At the MACE-MPA-0 (machine-learned potential) level, TiGeN2O (Cc) shows a bulk modulus K of 59 GPa. At the PBE+rVV10L level, the (100) face of tetragonal ZrFePdSi$_2$ (#119) (5.8 Å thin film) (remark: doubtful) shows a D(E) averaged from about 0.2 eV below to about 0.2 eV above E$_F$ of 0.915 states/eV per atom. At the r²SCAN level, monoclinic Al1 Ga2 In1 N8 Sc4 (P2/m, monoclinic) (remark: doubtful) shows an electron effective mass m* of 0.37 m_0. According to GGA-PBEsol, monoclinic W$_2$MoSiGe$_5$ (#5) has a ΔE$_f$ of -0.1 eV atom⁻¹. At the LDA level, the V$_\text{Se}^{0}$ defect in trigonal Se (#152) (relative to the pure elements, supercell of 27 atoms) shows a ΔE$_f$ of 1.2 eV. According to optB86b-vdW, the Co$_\text{Pt}^{0}$ defect in rhombohedral Co$_3$PtGeSi$_3$ (#146) (supercell of 32 atoms) has a D(E) averaged from about 0.4 eV below to about 0.4 eV above E$_F$ of 0.394 states/eV per atom. According to PW91, a 2D sheet of SnGeSeO$_3$ has a conduction band minimum below the vacuum level of 4.7 eV. According to GGA-PBE, Al substituting for Si in ZnSiSb2 (R3m) (1 in 13) (remark: doubtful: it includes the strain energy of another functional's geometry) has a substitution energy of -0.9 eV. At the rev-vdW-DF2 level, the (010) face of orthorhombic HfTiN (#65) (7.5 Å thin film) shows an E$_{vac}$ − E$_F$ of 3.7 eV. According to GGA-PBEsol, GaVC2 (P3m1) has a min. optical phonon freq. at Γ (imag. as negative) of 65.21 cm⁻¹. At the GGA-PBEsol level, the Mg$_\text{Na}$ defect (site 2 of 2) in rhombohedral Na$_2$BiSbO$_6$ (#146) (substituted fraction x = 1/8) shows a calculated widest band gap in the vicinity of the Fermi level of 1.869 eV and a calculated ε(lowest unoccupied) − ε(highest occupied) of 0.000 eV. According to r²SCAN, the Fe$_\text{Ni}$ defect (site 1 of 2) in orthorhombic CoNi$_3$Si$_8$ (#65) (substituted fraction x = 1/6) has a substitution energy of 0.2 eV. According to optB88-vdW, a 2D sheet of 6R-TaS$_2$ (#160) (layer count 1) has an E$_{vac}$ − E$_F$ of 5.3 eV. Experiment gives TaS2 (P63/mmc) a work function of 5.6 eV. According to GGA-PBE, the Pd$_\text{Ti}$ defect in tetragonal ordered Zr$_{0.5}$Ti$_{0.5}$O$_2$ (#119) (dopant: Pd, 20%) has a calculated widest band gap in the vicinity of the Fermi level of 1.272 eV and a calculated ε(lowest unoccupied) − ε(highest occupied) of 1.272 eV. Experimentally, undoped Zr0.5Ti0.5O2 (alloy, Pbcn) has a band gap of 3.65 eV (diffuse reflectance at room temperature). According to HSE, rhombohedral Ge1 Mg1 O6 Ti2 (R3, rhombohedral) has a calculated electronic band gap of 2.7 eV. At the GGA-PBEsol level, a neutral Na interstitial in NaYS2 (R-3m) (28-atom cell) shows a calculated widest band gap in the vicinity of the Fermi level of 2.195 eV and a calculated ε(lowest unoccupied) − ε(highest occupied) of 0.000 eV. Experiment gives NaYS2 (R-3m) an optical gap of 4.01 eV (at room temperature, from photoluminescence excitation spectra, on an Eu-doped single crystal). At the HSE level, the (010) face of monoclinic SnGeSb$_2$Te$_5$ (#8) (12.4 Å thin film) shows a valence band maximum below the vacuum level of 4.8 eV. According to r²SCAN+D3(BJ), a 2D sheet of monoclinic In$_2$Ga$_4$Se$_3$S$_3$ (#8) (2-layer stack) (remark: doubtful) has a valence band maximum below the vacuum level of 6.1 eV. According to LDA, Ruddlesden-Popper Ba$_2$SnO$_4$ has a mean atomic volume of 16 Å³ per atom. Experimentally, Ba2SnO4 (I4/mmm) has a volume of 16.17 Å³/atom (diffraction). At the GGA-PBEsol level, the V$_\text{As}^{0}$ defect in icosahedral boron arsenide (B$_6$As) (supercell of 56 atoms) shows a total magnetic moment per cell of 0.926 μB and a largest local magnetic moment (spin contribution) of 0.210 μB. According to PBE+D3, the (110) face of zincblende GaP (#216) (7.7 Å thin film) has a calculated direct band gap of 1.855 eV. Experiment gives bulk GaP (F-43m) a smallest direct gap of 2.78 eV (298 K, at zone centre). At the SevenNet-0 (machine-learned potential) level, orthorhombic Pd$_2$Al (#62) shows a mean atomic volume of 15 Å³ per atom. At the PET-OMat-S (machine-learned potential) level, orthorhombic Ti$_4$NbN$_5$ (#71) shows a mean atomic volume of 10 Å³ per atom. According to HSE, a 2D sheet of In$_2$Ga$_2$Te$_3$Se (remark: doubtful) has a conduction band minimum below the vacuum level of 3.5 eV.